Task: estimate the HISS result for CdZn2S3(11-20) (space group R3m, #160) (3.9 Å slab).
Answer: calculated Eg 4.17 eV

Q: What does DFT-r2SCAN give for ordered CdSi0.5Ge0.5P2 (space group I-4, #82)?
A: The calculated Eg is 1.62 eV.

Q: What does PBEsol+D3 give for Cu3AgCd2Ge2S4Se4 (space group C2)?
A: The calculated Eg is 0.16 eV.

Task: estimate the DFT-HSE06 result for TiAu3Zn2 (space group P4/mmm, #123).
Answer: calculated Eg 0.00 eV

Task: estimate the HISS result for ordered Mg0.25Cd0.5Zn0.25S (space group R3m, #160).
Answer: calculated Eg 3.04 eV

Task: estimate the HSE03 result for a (110) film of Ba2MgAu (about 8 Å thick (on the ordered crystal's own axes)).
Answer: calculated Eg 0.00 eV

Task: estimate the HISS result for LaBi2Sb2 (space group Cmcm, #63).
Answer: calculated Eg 0.00 eV

Q: What does HSE06+D3(BJ) give for a two-dimensional structure of MnS2O6F2 (space group P-3, #147) (3-layer-thick film)?
A: The calculated Eg is 6.21 eV.

Q: What does DFT-HSE06 give for the (110) surface of CaBi (space group P4/mmm) (13.1 Å film)?
A: The calculated Eg is 0.00 eV.

Q: What does HISS give for GdSi (space group Pnma, #62)?
A: The calculated Eg is 0.00 eV.

When bulk InSe (R3m) is measured, the band gap is 1.26 eV (300 K, Photoluminescence).
Q: What does TASK give for rocksalt InSe(001) (17.4 Å slab)?
A: The calculated Eg is 0.00 eV.

Task: estimate the DFT-HSE06 result for Co3Ni(100) (space group Pmmn, #59) (11.9 Å slab).
Answer: calculated Eg 0.00 eV

Q: What does DFT-HSE06 give for Ti3SiO8 (space group P3m1, #156)?
A: The calculated Eg is 5.11 eV.

Q: What does HISS+SOC give for MgCd2STe2(010) (space group Cm, #8) (4.4 Å slab)?
A: The calculated Eg is 3.48 eV.

Task: estimate the DFT-HSE06 result for TaCo2Ni (space group I-4m2, #119).
Answer: calculated Eg 0.00 eV

Task: estimate the DFT-HSE06 result for CaYCu2Ga4(110) (space group Amm2, #38) (8.9 Å slab).
Answer: calculated Eg 0.00 eV

Q: What does HSE12 give for ScMnFeCoC (space group Pmmm, #47)?
A: The calculated Eg is 0.00 eV.

Q: What does DFT-HSE06 give for Ba5Bi2O2(001) (space group C2/m, #12) (15.5 Å slab)?
A: The calculated Eg is 1.17 eV.

Q: What does DFT-HSE06 give for a sheet of WO2F2 (space group Cc) (1 layer)?
A: The calculated Eg is 3.54 eV.

Q: What does DFT-HSE06 give for Rb2Te5 (space group C2/m, #12)?
A: The calculated Eg is 1.02 eV.

Q: What does DFT-HSE06 give for V4MoMn5 (space group P4/mmm, #123)?
A: The calculated Eg is 0.00 eV.

Task: estimate the DFT-r2SCAN result for Hf5MoN6 (space group P-62m).
Answer: calculated Eg 0.00 eV

Task: estimate the DFT-PBEsol result for ordered Mg2PdGa0.5Al0.5 (space group P-6m2, #187).
Answer: calculated Eg 0.00 eV

Q: What does LDA+U give for CuO (space group P42/mmc) (remark: doubtful: a missing or small moment may come from starting with too little spin, or none)?
A: The calculated Eg is 0.00 eV.

Task: estimate the DFT-PBEsol result for TiNi3Zn2 (space group P4/mmm, #123).
Answer: calculated Eg 0.00 eV

Q: What does DFT-r2SCAN give for Sc8Hf2Zr (space group P-1, #2)?
A: The calculated Eg is 0.00 eV.

Q: What does DFT-r2SCAN give for a slab cut parallel to the (001) plane of ScNiAl2 (around 13 angstroms thick, outermost aluminum swapped out for tin)?
A: The calculated Eg is 0.00 eV.

Task: estimate the DFT-HSE06 result for the (110) surface of Sc4ZrNi5 (space group P4/mmm) (4.4 Å film).
Answer: calculated Eg 0.00 eV

Task: estimate the HISS result for BaAg2Te2(010) (space group Pnma, #62) (4.6 Å slab).
Answer: calculated Eg 2.46 eV

Q: What does DFT-PBEsol give for Cs2AgCl7 (space group I4/mmm, #139)?
A: The calculated Eg is 0.92 eV.

Q: What does DFT-HSE06 give for ordered Mg0.4Cd0.4Hg0.2S0.2Se0.8 (space group Pm, #6)?
A: The calculated Eg is 1.59 eV.

Task: estimate the DFT-HSE06 result for the (11-20) surface of Sc2C (space group P-3m1) (8.2 Å film).
Answer: calculated Eg 0.00 eV